At the optB88-vdW level, Li$_2$PNbS$_6$ (R3) (+2% [1-100] uniaxial strain, lateral dimensions fixed) shows a mean electron effective mass of 1.35 m_e.

According to PET-OMat-S (machine-learned potential), TaVO$_5$ (P2$_1$/m) (under 1.5 GPa) has a volume of 13 Å³/atom. Measurements on TaVO5 (Pnma) at ambient pressure find a volume of 16.19 Å³/atom (diffraction).

At the DFT (LDA) level, FeTaO$_4$ (Cmmm) (remark: not the ground state) shows a computed band gap of 0.0 eV.

At the DFT-PBE level, NaNbS$_2$ (P6$_3$/mmc) shows a volume of 18 Å³/atom. In experiments on it, the volume is 17.81 Å³/atom (diffraction).

At the DFT-PBE level, MoAg (Cmmm) shows a formation energy of 0.5 eV/atom.

According to DFT-PBEsol, sigma-Ta2Al (P42/mnm) (at 2.5 GPa) has a volume of 16 Å³/atom.

At the DFT-PBE level, B2 CsI ((110) in-plane biaxial strain of -3.6%) (remark: without LO-TO splitting) shows a highest zone-center phonon frequency of 66 cm-1. As measured, unstrained CsI (Pm-3m) has a highest zone-centre phonon of 63.71 cm⁻¹ (measured phonon dispersion).

At the MACE-MPA-0 (machine-learned potential) level, GeSiO4 (I41md) (+1% uniaxial strain along [110]) shows a volume of 9 Å³/atom.

According to DFT-r2SCAN, KTi₂CP (No. 99) (remark: without LO-TO splitting) has a highest zone-center phonon frequency of 578 cm-1.

According to DFT-PBEsol, FePt2Ni (P4/mmm) (-2% uniaxial strain along [001]) has a mean transverse strain of 0.725 %.

According to MACE-MPA-0 (machine-learned potential), HfNbSi (Pnma) has a volume of 18 Å³/atom.

At the DFT-PBEsol level, ordered TiW$_{0.5}$Mo$_{0.5}$Si$_2$ (Pmm2) ((001) in-plane biaxial strain of +3%) shows a lattice constant a of 3.141 Å, a lattice constant b of 8.246 Å, a lattice constant c of 4.555 Å, a density of 6.866 g/cm³, a mean distance to the nearest neighbour of 2.644 Å and a shortest distance from W to its first shell of neighbours of 2.630 Å.

According to SevenNet-l3i5 (machine-learned potential), Ti$_3$Co$_3$Ge$_2$Si (P-6) has a formation energy of -0.7 eV/atom.

According to PET-MAD-S 1.6 (machine-learned potential), B$_3$As$_2$Sb (Imm2) (in the B$_3$P$_2$Sb lattice) has a bulk modulus of 195 GPa.

According to r²SCAN+D3(BJ), SnGeO$_3$ (C2/m) ((001) in-plane biaxial strain of -1.5%) (remark: doubtful) has a mean electron effective mass of 0.28 m_e.

According to SevenNet-0 (machine-learned potential), KGdCo₂O₆ (No. 123) has a volume of 11 Å³/atom.

At the DFT-PBE level, RuCd$_2$Al (Pm) (remark: doubtful: it includes the strain energy of another functional's geometry) shows a formation energy of 0.1 eV/atom.

At the r²SCAN+rVV10 level, Ga$_3$B$_3$N$_5$As (P3m1) (under 1 GPa) shows a lattice constant a of 2.801 Å, a lattice constant c of 17.60 Å, a density of 5.366 g/cm³, a mean distance to the nearest neighbour of 1.717 Å, a shortest distance from As to its first shell of neighbours of 2.438 Å and a longest distance from As to its first shell of neighbours of 2.438 Å.

At the MACE-MPA-0 (machine-learned potential) level, A-type Y$_2$O$_3$ shows a shear modulus (Hill average) of 46.84 GPa, a Young's modulus (Hill average) of 126.7 GPa, an elastic constant C11 of 247.6 GPa, an elastic constant C12 of 138.4 GPa, an elastic constant C13 of 102.0 GPa and an elastic constant C33 of 159.7 GPa. As measured, Y2O3 (Ia-3) has a Young's modulus of 181.1 GPa (polycrystal, 293 K). As measured, Y2O3 (cubic, Ia-3) has a shear modulus of 66.3 GPa.

According to HSEsol, Cu$_2$CdTiS$_4$ (I-42m) ((110) in-plane biaxial strain of -1.5%) has a computed smallest direct gap of 1.860 eV.

At the GFN1-xTB (tight binding) level, hexagonal-diamond Ge (P63/mmc) (started as lonsdaleite) shows a volume of 24 Å³/atom. Measurements on Ge (Fd-3m) find a volume of 22.64 Å³/atom (298 K, diffraction).

According to PBE+D3(BJ), MoSSe (P-3m1) has a volume of 18 Å³/atom.

According to r²SCAN+rVV10, BN (P-6m2) ((0001) in-plane biaxial strain of +1.5%) has a strain normal to the (0001) plane of 0.087 %.

According to PBEsol+D3(BJ), ordered Sn$_{0.5}$Si$_{0.5}$O$_2$ (P-6m2) has a computed smallest direct gap of 2.816 eV.